## TiNb2CN2 [I4mm], neutral N interstitial, 30-atom cell
PW91 results
mean density of states in a window of roughly ±0.4 eV centred on E_F: 0.394 states/eV per atom

## fcc cobalt, (110)-oriented surface, 6.1-Å-thick slab
DFT (PBEsol) results
mean density of states in a window of roughly ±0.2 eV centred on E_F: 1.198 states/eV per atom
DOS spin polarization near E_F: -74.26 %
largest atomic spin magnetic moment: 1.815 μB

## anti-NiAs-type niobium mononitride
DFT (PBEsol) results
mean density of states in a window of roughly ±0.2 eV centred on E_F: 0.212 states/eV per atom
⟨v_F⟩: 4.487 10⁵ m/s

## FeNiB2 [No. 31], (100)-oriented surface, 7.7-Å-thick slab
DFT (PBE) results
remark: doubtful
work function φ: 5.1 eV

## MgCdTe2 [P3m1]
DFT (PBEsol) results
cell volume per atom: 34 Å^3/atom

## cubic K3Sb [Fm-3m], (110) surface, 17.4 Å film
LAK results
remark: doubtful: it includes the strain energy of another functional's geometry
surface energy: 0.3 J m⁻²

## 3R-molybdenum ditelluride [No. 160], two-dimensional (2D) nanosheet, number of layers: 2
rSCAN results
remark: doubtful
ionization potential (IP): 5.1 eV
measured: MoTe2 (P63/mmc): ionisation energy = 4.9 eV ((0001) face, photoemission)

## ordered Si0.5Ge0.4Sn0.1 [No. 160]
r²SCAN+rVV10 results
remark: doubtful: it includes the strain energy of another functional's geometry
ΔH_f: 0.1 eV/atom

## ordered Si0.5Ge0.5O2 [No. 113], (100)-oriented surface, 6.5-Å-thick slab
PET-OMat-S (machine-learned potential) results
surface energy: 0.9 J m⁻²

## CdCl2-type CdBr2 [R-3m], sheet, 1 layer
HSEsol results
ionization potential (IP): 8.1 eV

## La2Pd2Cd [No. 127]
DFT (PBEsol) results
lattice parameter along the a axis: 7.749 Å
lattice constant c: 3.952 Å
theoretical density: 8.441 g cm⁻³
avg. NN distance r_NN: 2.902 Å
shortest interatomic contact: 2.805 Å

## GaAl2P2As [No. 44], (010)-oriented surface, 7.8-Å-thick slab
DFT (r2SCAN) results
avg. NN distance r_NN: 2.352 Å
vertical distance between the film's topmost and bottommost nuclei: 6.342 Å
shortest interatomic contact: 2.325 Å

## BaAl2P2 [No. 194]
MACE-MPA-0 (machine-learned potential) results
lowest q = 0 optical phonon frequency ν_opt (minus sign if imaginary): 50.45 cm-1

## NaAlGe [P4/nmm], (100) surface, 4.2 Å film
DFT (PBEsol) results
avg. NN distance r_NN: 2.631 Å
vertical distance between the film's topmost and bottommost nuclei: 2.270 Å
shortest interatomic contact: 2.485 Å

## ordered Cd0.5Hg0.5Te [No. 156], gallium at the mercury position, substitution level 1/9
DFT (PBE) results
remark: doubtful: it includes the strain energy of another functional's geometry
substitution energy: 0.2 eV

## Pt3Ge2 [No. 63], (100)-oriented surface, 3.5-Å-thick slab
DFT (PBE) results
electron affinity χ: 4.8 eV

## Cd3SeTe2 [No. 119], chlorine at the selenium position, doped with 20% chlorine
DFT (PBEsol) results
lattice parameter along the a axis: 4.539 Å
lattice constant c: 18.97 Å
doped-site bond distance d_avg, averaged over the 4 nearest neighbours: 2.824 Å
relative change in volume per atom: 1.047 %

## Si2CGe [No. 160], boron at the carbon position, substitution level 1/16
DFT-LDA results
mean density of states in a window of roughly ±0.4 eV centred on E_F: 0.209 states/eV per atom

## TiPS3 [No. 148]
DFT-LDA results
N(E_F): 0.606 states/eV per atom

## InGaS3 [No. 8]
HSE06@PBE results
calculated lowest direct bandgap: 1.995 eV
measured: InGaS3 (P61): band gap = 2.73 eV (imaging spectroscopic ellipsometry)

## zirconium(IV) sulfide (ZrS2), neutral zirconium vacancy in a sheet, supercell size: 36 atoms
DFT-LDA results
ionization potential (IP): 6.5 eV

## Mg9Te8S [No. 8], closely spaced impurity pair
LAK results
remark: doubtful: it includes the strain energy of another functional's geometry
pairwise interaction energy ΔE_int (positive = repulsive): -0.011 eV

## rhombohedral LN [No. 161], neutral niobium vacancy, supercell size: 40 atoms
DFT-LDA results
total spin magnetic moment of the cell: 5 μB
largest atomic spin magnetic moment: 0.999 μB

## MoTi [No. 221]
WC results
mean density of states in a window of roughly ±0.2 eV centred on E_F: 1.666 states/eV per atom
⟨v_F⟩: 4.378 10⁵ m/s

## thorium tritelluride (ThTe3) [No. 11], two-dimensional (2D) nanosheet, number of layers: 2
DFT-LDA results
ionization potential (IP): 5.7 eV

## B20 cobalt monogermanide [No. 198], ruthenium at the cobalt position, substitution level 1/16
DFT (PBE) results
substitution energy: 0.0 eV

## Sc3PO7 [R3m], F substituting for O (4-fold site), 7.14% F
DFT (PBEsol) results
total spin magnetic moment of the cell: 1 μB
largest atomic spin magnetic moment: 0.127 μB

## delafossite CuAlO2 [R-3m], Zn substituting for Cu, 1 in 7
PW91 results
remark: doubtful: it includes the strain energy of another functional's geometry
substitution energy: 0.6 eV

## TlGaSeTe [No. 127]
DFT (PBE) results
lattice parameter along the a axis: 8.440 Å
lattice constant c: 6.731 Å
theoretical density: 6.659 g cm⁻³
avg. NN distance r_NN: 2.725 Å
shortest interatomic contact: 2.474 Å

## Ti2CN [No. 166], neutral antisite carbon on the nitrogen sublattice, supercell size: 28 atoms
DFT (PBE) results
mean outward displacement of first-shell atoms from the defect site: -0.007 Å
displacement d_max of the most displaced host atom: 0.012 Å

## ordered ZrS1.5Te0.5 [No. 156], iodine at the sulfur position (site 1 of 3), +3% biaxial strain in the (0001) plane (indexed on the ordered cell), 1 in 12
DFT-LDA results
remark: doubtful: the average over energy may be far from the value at the Fermi level itself, and can even change the other way
mean density of states in a window of roughly ±0.4 eV centred on E_F: 0.484 states/eV per atom

## Ta3CrSe8, As substituting for Se (site 3 of 4) in a sheet, 1 in 24
DFT-LDA results
remark: doubtful
total spin magnetic moment of the cell: 4.121 μB